Calculated properties

We ran GFN1-xTB (tight binding) on delta-VN and found that its volume is 8.3 Å³ per atom. As measured, VN (Fm-3m) has a volume of 8.82 Å³/atom (293 K, diffraction).